Calculated properties

At the mBJ level, alpha-quartz germania shows an electron effective mass of 0.53 m_0. At the DFT (LDA) level, a 2D slab of alpha-stannous oxide (#129) (4-layer slab) shows an IP of 4.52 eV. Experimentally, SnO (P4/nmm) has an ionisation energy of 4.65 eV (film, p-type, measured in air, photoelectron spectroscopy in air). According to PBE+D3(BJ), WVS4 (#187) has a compression modulus of 60 GPa. At the WC level, a 2D slab of antimony triiodide shows an IP of 6.29 eV. At the r2SCAN+rVV10 level, LaOs2Si2 (#139) shows a DOS within ~0.2 eV of E_F of 0.450 states/eV per atom. At the r2SCAN+D3(BJ) level, Ga3Te2S (C2/m) shows a crystal density of 4.875 g/cc, an average nearest-neighbor distance of 2.464 Å, a lattice parameter a of 17.67 Å, a cell parameter along the b axis of 3.927 Å, a unit-cell parameter c of 10.16 Å and a ∠(a, c) of the conventional cell of 106.4 deg. According to DFT-PBE, the (11-20) surface of B2NP (R3m) (5.8 Å film) has a CBM depth below vacuum of 4.20 eV. According to DFT-PBEsol, MnFeNi (#156) has a DOS within ~0.2 eV of E_F of 1.289 states/eV per atom, an average v_F of 2.781 10⁵ m/s, a Hill shear modulus of 144.1 GPa, a modulus of elasticity (Hill average) of 369.1 GPa, a C11 of 530.5 GPa and a C12 of 196.8 GPa. Experimentally, MnFeNi (alloy, Fm-3m) has a shear modulus of 76.1 GPa (293 K). At the PET-OMat-S+D3(BJ) (machine-learned potential) level, Zn2SSe (P-4m2) shows an atomic volume of 21.0 Å³/atom. According to DFT-PBE, a PbSnSeTe(11-20) slab (#160) (slab thickness = 4.4 Å) (remark: doubtful: it includes the strain energy of another functional's geometry) has a specific surface energy of 0.14 J/m². At the PET-OMAD-S (machine-learned potential) level, a zinc-blende aluminum antimonide(1 1 0) slab (slab thickness = 11.0 Å) shows a specific surface energy of 0.61 J/m². At the HSE06@PBE level, a zinc-blende gallium(III) phosphide(1 1 0) slab (#216) (slab thickness = 11.6 Å) shows a calculated E_g (direct) of 2.440 eV. As measured, bulk GaP (F-43m) has a smallest direct gap of 2.78 eV (E0 end point of the alloy series). At the DFT (LDA) level, a SnSiC2(11-20) slab (#160) (slab thickness = 8.3 Å) shows a CBM depth below vacuum of 4.98 eV. According to DFT-PBE, AgFeMo2O8 (P2) (remark: not the ground state) has a lattice parameter a of 4.849 Å, a cell parameter along the b axis of 6.008 Å and a unit-cell parameter c of 5.023 Å. At the DFT-r2SCAN level, a Sb atom occupying a Ta lattice site (SbTa) (site 3 of 3) in TaMoCN (#156) (Sb doping level: 11.1%) shows a lattice parameter a of 2.942 Å, a unit-cell parameter c of 17.45 Å, a ⟨d⟩ from the doped site to its 6 NNs of 2.488 Å and a volume change per atom of 1.974 %. At the DFT-PBE level, a (111)-cut slab of NiCu2 (≈13 Å thick, Cu → V substitution at the outermost Cu sites) shows a calculated bandgap energy of 0.00 eV. At the MACE-MPA-0 (machine-learned potential) level, Cd3SSeTe (#44) shows an atomic volume of 30.8 Å³/atom. According to DFT-PBEsol, Rh2CoNi2Al5 (#12) has a lattice parameter a of 12.05 Å, a cell parameter along the b axis of 4.160 Å, a unit-cell parameter c of 5.054 Å, a crystal density of 6.980 g/cc, an average nearest-neighbor distance of 2.476 Å and a ∠(a, c) of the conventional cell of 103.9 deg. At the vdW-DF-cx level, a L12 Fe3Pt(1 1 1) slab (slab thickness = 8.6 Å) (remark: doubtful: it includes the strain energy of another functional's geometry) shows a specific surface energy of 2.66 J/m². According to PBEsol+U, SrCa3Pb2Ti2O12 (#81) has an electron effective mass of 0.42 m_0. At the DFT-PBE level, a GaAlO3(10-11) slab (#148) (slab thickness = 8.1 Å) shows a CBM depth below vacuum of 4.63 eV. At the HSE06@PBE level, a 2D slab of indium monotelluride (#194) (2-layer slab) shows a CBM depth below vacuum of 3.78 eV. According to DFT-PBEsol, N substituting for P in AlGaP2 (P-4m2) (1 in 16) has a ΔE_sub of -0.02 eV. According to DFT-PBEsol, W substituting for Ti in TiAl (P-6m2) (1 in 18) has a lattice parameter a of 2.845 Å, a unit-cell parameter c of 4.605 Å, a ⟨d⟩ from the doped site to its 12 NNs of 2.804 Å and a volume change per atom of -0.394 %. According to DFT-PBEsol, a W atom occupying a Ta lattice site (WTa) (site 1 of 2) in Ta3Nb2C5 (#12) (W doping level: 11.1%) has a lattice parameter a of 10.41 Å, a cell parameter along the b axis of 3.140 Å, a unit-cell parameter c of 7.687 Å, a ⟨d⟩ from the doped site to its 6 NNs of 2.206 Å and a volume change per atom of -0.455 %. According to DFT (LDA), a sheet of ZrPtSe4 (P2/m) (2 layers) (remark: doubtful: the cells may differ in a second way, such as a distortion that only some of them made, so their differences needn't come from the stated change) has an IP of 5.64 eV. According to AM05, AlIn (#123) has an atomic volume of 21.0 Å³/atom. At the DFT-PBEsol level, a 2D slab of WMoSe2STe shows an average nearest-neighbor distance of 2.486 Å, a height difference Δz between the highest and lowest atoms of 3.523 Å, a lattice parameter a of 3.299 Å, a cell parameter along the b axis of 5.691 Å, a S–neighbour distance averaged over the 3 closest atoms of 2.402 Å and a Se–neighbour distance averaged over the 3 closest atoms of 2.527 Å. According to PBE0@PBE, ε-gallium(II) selenide has a calculated E_g (direct) of 2.195 eV. Experiment gives it a smallest direct gap of 2.02 eV (2H epsilon layered hexagonal, 300 K, optical absorption). According to DFT (LDA), SnGe (#164) has a lattice parameter a of 3.863 Å and a unit-cell parameter c of 7.074 Å. According to PET-MAD-S 1.6 (machine-learned potential), cadmium indium sulfide (#40) has a ΔE_f of -0.78 eV atom⁻¹. According to PET-OMAD-S (machine-learned potential), NaAlSSe (#160) has an atomic volume of 19.2 Å³/atom.